Computed values

1. Ba2Zn2SiSn (P-6m2), K_Ba center, 1 of 8 replaced: GAM average DOS within approximately ±0.4 eV of the Fermi level 0.375 states/eV per atom
2. MnFeCo2Ni6 (P21/m): hybrid DFT (HSE06) (remark: doubtful: the run may have ended in a false, metastable or unconverged electronic or spin state) average DOS within approximately ±0.4 eV of the Fermi level 0.297 states/eV per atom, electron spin polarization in an energy window around EF -34.93 %
3. D022 TaPd3 (I4/mmm), Fe_Pd center (site 1 of 2), 1 of 27 replaced: hybrid DFT (HSE06) average DOS within approximately ±0.4 eV of the Fermi level 0.275 states/eV per atom, electron spin polarization in an energy window around EF -3.50 %, total spin magnetic moment of the cell 2.762 Bohr magnetons, largest single-site spin moment (m_max) 2.954 Bohr magnetons
4. Al8C3N4 (R-3m), O substituting for N (site 2 of 2), 1 in 12: DFT-PBEsol average DOS within approximately ±0.4 eV of the Fermi level 0.103 states/eV per atom
5. Sn2Te3 (R-3m), H_i^0 center, 35-site supercell: rVV10 average DOS within approximately ±0.4 eV of the Fermi level 0.580 states/eV per atom
6. IrCu2Al9 (P4/mmm): AM05 average DOS within approximately ±0.4 eV of the Fermi level 0.337 states/eV per atom
7. CrNbCN (R3m): hybrid DFT (HSE06) average DOS within approximately ±0.4 eV of the Fermi level 0.141 states/eV per atom, electron spin polarization in an energy window around EF -90.57 %, largest single-site spin moment (m_max) 2.419 Bohr magnetons
8. MgSc3Au2 (Pmc21), V_Au^0 center (next to 4 Mg and 5 Sc), 24-site supercell: TASK average DOS within approximately ±0.4 eV of the Fermi level 0.588 states/eV per atom
9. dicobalt nitride (Pnnm): LAK average DOS within approximately ±0.4 eV of the Fermi level 0.848 states/eV per atom
10. WSn3S5Se3 (Cm), W_Sn^0 center (next to 5 S and 1 Se), 24-site supercell: hybrid DFT (HSE06) average DOS within approximately ±0.4 eV of the Fermi level 0.114 states/eV per atom
11. gadolinium nickelate (R-3c), Sr_Gd center, 1 of 8 replaced: TM (remark: doubtful) average DOS within approximately ±0.4 eV of the Fermi level 0.157 states/eV per atom, electron spin polarization in an energy window around EF 33.28 %, total spin magnetic moment of the cell 13.97 Bohr magnetons, largest single-site spin moment (m_max) 6.758 Bohr magnetons
12. β′-Mg9Si5, Hf_Mg center (11-fold site), 1 of 18 replaced: hybrid DFT (HSE06) average DOS within approximately ±0.4 eV of the Fermi level 0.212 states/eV per atom
13. HfRhAl (Pnma): r²SCAN-L average DOS within approximately ±0.4 eV of the Fermi level 0.490 states/eV per atom
14. Mn3IrSi (P213): DFT (r2SCAN) average DOS within approximately ±0.4 eV of the Fermi level 0.470 states/eV per atom, electron spin polarization in an energy window around EF -19.97 %, largest single-site spin moment (m_max) 3.929 Bohr magnetons; vs experiment: ordered moment 2.97 μB (for Mn, 10 K, neutron powder diffraction)
15. WCu4 (C2/m): DFT (r2SCAN) average DOS within approximately ±0.4 eV of the Fermi level 0.434 states/eV per atom
16. aluminium (I4/mmm): hybrid DFT (HSE06) (remark: doubtful) average DOS within approximately ±0.4 eV of the Fermi level 0.330 states/eV per atom
17. Mg14CuBi (P-6m2): DFT (r2SCAN) average DOS within approximately ±0.4 eV of the Fermi level 0.387 states/eV per atom
18. NbMo2Si6 (C222), Hf substituting for Mo, 1 in 8: r²SCAN+rVV10+SOC (remark: doubtful: the average over energy may be far from the value at the Fermi level itself, and can even change the other way) average DOS within approximately ±0.4 eV of the Fermi level 0.273 states/eV per atom
19. NbMo11Al4 (I-42m), V_Mo^0 center (site 1 of 3), 32-site supercell: SOGGA11 average DOS within approximately ±0.4 eV of the Fermi level 0.602 states/eV per atom
20. La5Zn2Sn (I4/mcm), neutral La interstitial, 32-atom cell: DFT-PBEsol average DOS within approximately ±0.4 eV of the Fermi level 1.057 states/eV per atom
21. V5Al4 (I4/mmm): DFT (LDA) average DOS within approximately ±0.4 eV of the Fermi level 0.718 states/eV per atom
22. MoPt7 (I4/mmm): optB88-vdW average DOS within approximately ±0.4 eV of the Fermi level 1.137 states/eV per atom
23. HfPt3Se5Te3 (P3m1), V_Se^0 center (site 2 of 5), 36-site supercell: rVV10 average DOS within approximately ±0.4 eV of the Fermi level 0.377 states/eV per atom
24. Nb2WMoSe8 (P-6m2), F_i^0 center, 36-site supercell: rev-vdW-DF2 average DOS within approximately ±0.4 eV of the Fermi level 0.263 states/eV per atom